Compound	Symmetry	Case	Functional	Calculated direct band gap [eV]	measured
(010) ordered Hf0.5Ti0.5O2 surface	P2_1/m	5.5 Å film	PBE	3.622	-
(11-20) NaBiS2 surface	R-3m	8.0 Å film	PBEsol	1.935	NaBiS2 (alloy, Fm-3m): band gap 1.4 eV (nanostructure, optical absorption)